Calculations on Mo3Mn2GaN (Fd-3m) with revTPSS yield a V/N of 12.4 A^3/atom.
With r2SCAN+rVV10, we obtain for an orthorhombic Li$_3$InSn$_2$(041) slab (No. 63) a surface energy σ of 0.57 J/m².
With r2SCAN+U+rVV10, we obtain for monoclinic iron(III) oxyfluoride (No. 11) a largest atomic magnetic moment of 3.99 Bohr magnetons, a magnetization of 0.00 T and an energetic preference for ferromagnetism over the lowest-lying alternative ordering of -134.7 meV per magnetic atom. In experiments on FeOF (P42/mnm), the ordered moment is 4.8 μB (for Fe, 4.2 K).
Calculations on Co3Ni (P63/mmc) with DFT (r2SCAN) yield a bulk modulus K of 228 GPa.
Calculations on L12 Mg$_3$Sn with DFT (r2SCAN) yield a total magnetic moment per atom of 0.00 μ_B/atom.
Calculations on trigonal Li$_3$BaYCd$_2$Sb$_4$ (No. 156) with DFT (r2SCAN) yield a density ρ of 5.39 g/cm3, an E$_{hull}$ (compound itself excluded from the hull) of 52 meV atom⁻¹ and a crystal binding energy relative to isolated atoms of 2.91 eV per atom.
Calculations on cubic K$_2$NbSbO$_6$ (No. 225) with hybrid DFT (HSE06) yield a V/N of 12.5 A^3/atom.
Calculations on rhombohedral KLa$_3$Se$_4$ (No. 166) (spin-orbit: if heavy) with DFT (r2SCAN) yield a phonon-limited resistivity along the most conductive direction at 300 K of 51.18 μΩ·cm, a resistivity anisotropy ρ$_{max}$/ρ$_{min}$ of 14.93, a ρ$_{ph}$(77 K) from Ziman's formula (r2SCAN, with any SOC correction) of 15.05 μΩ·cm, a relative increase in electron-phonon resistivity with temperature at 300 K in r²SCAN (spin-orbit correction included, if any) of 0.346 % per K, an electron Drude lifetime τ$_D$ at T = 300 K from r2SCAN, with spin–orbit correction if any of 8.8 fs and a Drude plasma frequency from r2SCAN, SOC-corrected where applicable of 2.73 eV.
With r2SCAN+rVV10, we obtain for a monoclinic trifluoroamine oxide(110) slab (No. 14) a surface energy σ of 0.09 J/m².
Calculations on an orthorhombic BaBiSe$_3$(100) slab (No. 19) with DFT (r2SCAN) yield a surface energy σ of 0.39 J/m².
With anisotropic Eliashberg theory in r2SCAN, we obtain for trigonal Li$_3$CaB$_6$C$_6$ (No. 162) a T$_c$ (anisotropic Eliashberg, r2SCAN) of 51.0 K.
With Boltzmann equation in PET-MAD, on a structure that the potential relaxed and DFT didn't, we obtain for cubic magnesium monosulfide (No. 225) (temperature: 300) an average lattice thermal conductivity at 300 K from the Boltzmann transport equation with a machine-learned potential of 17.85 W/(m K), a lattice thermal conductivity (LTC) along the highest-LTC direction, MLFF-based BTE, 300 K of 17.85 W/(m K), a smallest eigenvalue of κ$_{lat}$ (ML potential, phonon BTE, T = 300 K) of 17.85 W/(m K), a lattice thermal conductivity anisotropy ratio κ$_{max}$/κ$_{min}$ at 300 K (BTE, machine-learned potential) of 1.00, a κ$_L$,avg (300 K, isotopically pure, BTE, MLIP) of 18.81 W/(m K) and an average phonon linewidth-to-frequency ratio at 300 K from the Boltzmann transport equation with a machine-learned interatomic potential of 1.31 %.
With hybrid DFT (HSE06), we obtain for Ge2SiTe3 (P3m1) a theoretical band gap of 0.49 eV.
With DFT (r2SCAN), we obtain for monoclinic K$_7$GaSbP (No. 12) a modulus of rigidity of 3 GPa and a Young's modulus of 7 GPa.
Calculations on NiV2O6 (R3) with r2SCAN+U yield a largest atomic magnetic moment of 1.64 Bohr magnetons, a magnetization of 0.00 T and an energetic preference for ferromagnetism over the lowest-lying alternative ordering of -0.5 meV per magnetic atom.
Calculations on rhombohedral LaAlO3 (R-3c) with DFT (r2SCAN) yield a bulk modulus K of 201 GPa. Experiment gives it a bulk modulus of 190 GPa.